Simulation summary

At the GGA-PBEsol level, YTaO4 (P21) shows a volume of 11.7 Å³ per atom. Experimentally, YTaO4 (P2/c) has a volume of 12.21 Å³/atom (diffraction).
According to SevenNet-l3i5 (machine-learned potential), L21 MnPd2In ((001) biaxial strain, ε = +3%) has a volume of 16.5 Å³ per atom.
At the PET-OMat-S (machine-learned potential) level, LiNCO (R3m) shows a volume of 11.2 Å³ per atom.
At the HSE06+D3(BJ) level, NbWMoS6 (P3m1) (+1.5% uniaxial strain along [11-20]) shows a volume of 17.1 Å³ per atom.
According to LDA, PbHgSe2 (Amm2) (at 1 GPa) has a volume of 23.8 Å³ per atom.
At the GGA-PBEsol level, Ca2VO4 (I4/mmm) shows a volume of 11.7 Å³ per atom.
At the WC level, chalcopyrite silver gallium disulfide (I-42d) (ε_[100] = +2%, uniaxial) shows a volume of 21.4 Å³ per atom. In experiments on unstrained AgGaS2 (I-42d), the volume is 21.30 Å³/atom (diffraction).
At the HSE03 level, Mg2RhAl3 (R-3m) (at 5 GPa) shows a volume of 15.9 Å³ per atom.